Calculated properties

Sb4Se3Te3 (C2/m) was studied in PBE+D3(BJ), where its average volume per atom equals 29.3 Å³ per atom.
Within r2SCAN+rVV10, WSeTe (P6₃mc) is found to have an average volume per atom of 23.1 Å³ per atom.
Within PBEsol, VTaS₅ (I4mm) (8 GPa) is found to have an average volume per atom of 21.3 Å³ per atom.
Within r2SCAN, Ag₅PS₄Cl₂ (Amm2) (uniaxial strain ∥ [001]: +3%) is found to have an average volume per atom of 21.7 Å³ per atom. Experiment gives unstrained Ag5PS4Cl2 (Amm2) a volume of 21.53 Å³/atom (diffraction).
Nb₂HfCN₂ (C2) was studied in PET-OMat-S (machine-learned potential), where its average volume per atom equals 11.5 Å³ per atom.
Al2Pb (P-3m1) was studied in r2SCAN, where its average volume per atom equals 22.2 Å³ per atom.
Within MACE-MPA-0 (machine-learned potential), GaPtHf₂ (Pmmm) is found to have an average volume per atom of 18.2 Å³ per atom.
Si4C3Ge (Amm2) was studied in PET-MAD-S 1.6 (machine-learned potential), where its average volume per atom equals 12.5 Å³ per atom.
AlGaCo (F4̄3m) was studied in optB86b-vdW, where its average volume per atom equals 14.8 Å³ per atom.
Pb2HfTiO6 (R3m) (+1.5% biaxial strain in the (11-20) plane) was studied in PBEsol, where its average volume per atom equals 13.3 Å³ per atom.
Within LDA, SiSn (R3m) is found to have an average volume per atom of 26.5 Å³ per atom.
Within PBEsol, SnZrO₄ (Cmmm) (-3% equibiaxial strain in (010)) is found to have an average volume per atom of 11.9 Å³ per atom.